DFT results

Task: estimate the r2SCAN+D3(BJ)-ATM result for orthorhombic ScBaO2I (No. 63) (remark: doubtful: it includes the strain energy of another functional's geometry).
Answer: formation enthalpy -3.07 eV atom⁻¹

Q: What does PBE+D3(BJ) give for monoclinic VZr2HfSe8 (No. 12)?
A: The formation enthalpy is -1.14 eV atom⁻¹.

Task: estimate the PET-OMAD-S (machine-learned potential) result for 3R-TaS2 (remark: doubtful: it includes the strain energy of another functional's geometry).
Answer: formation enthalpy -1.12 eV atom⁻¹
In the lab, TaS2 (phase not stated) shows a formation enthalpy of -354 kJ/mol (298.15 K).

Q: What does PBE give for tetragonal GePb2 (No. 119)?
A: The formation enthalpy is 0.27 eV atom⁻¹.

Q: What does PBE give for tetragonal ZrHfN2 (No. 141) (remark: doubtful: it includes the strain energy of another functional's geometry)?
A: The formation enthalpy is -1.75 eV atom⁻¹.

Task: estimate the PBEsol result for trigonal HgCd5S2Se4 (No. 156).
Answer: formation enthalpy -0.50 eV atom⁻¹

Task: estimate the MACE-MPA-0 (machine-learned potential) result for a nanosheet of orthorhombic WTe2 (number of layers: 1) (remark: doubtful: it includes the strain energy of another functional's geometry).
Answer: formation enthalpy -0.13 eV atom⁻¹

Q: What does LDA give for tetragonal Si5C3Ge2 (No. 119) (remark: doubtful: it includes the strain energy of another functional's geometry)?
A: The formation enthalpy is 0.24 eV atom⁻¹.

Q: What does PBEsol give for cubic SnRbCsI6 (No. 216)?
A: The formation enthalpy is -1.12 eV atom⁻¹.

Task: estimate the PET-MAD-S 1.6 (machine-learned potential) result for orthorhombic MoWTaSi6 (No. 42).
Answer: formation enthalpy -0.37 eV atom⁻¹

Q: What does SevenNet-0 (machine-learned potential) give for orthorhombic LuCeMgGe2 (No. 65)?
A: The formation enthalpy is -0.71 eV atom⁻¹.

Q: What does PBE+D3(BJ) give for monoclinic SnZnO3 (No. 12) (remark: doubtful: it includes the strain energy of another functional's geometry)?
A: The formation enthalpy is -1.54 eV atom⁻¹.

Q: What does optB88-vdW give for SnGeSeTe (Pm)?
A: The formation enthalpy is -0.28 eV atom⁻¹.

Task: estimate the SevenNet-0 (machine-learned potential) result for orthorhombic CuTi (No. 38).
Answer: formation enthalpy -0.08 eV atom⁻¹
When CuTi (P4/nmm) is measured, the formation enthalpy is -22.2 kJ/mol (powder, calorimetry).

Task: estimate the r2SCAN result for rutile SnO2 (P42/mnm) (remark: doubtful: it includes the strain energy of another functional's geometry).
Answer: formation enthalpy -1.96 eV atom⁻¹
Measurements on it find a formation enthalpy of -577.63 kJ/mol (tetragonal, 298 K).

Task: estimate the PBE result for tetragonal Al5Cu2Rh5Nb2 (No. 99) (remark: doubtful: it includes the strain energy of another functional's geometry).
Answer: formation enthalpy -0.66 eV atom⁻¹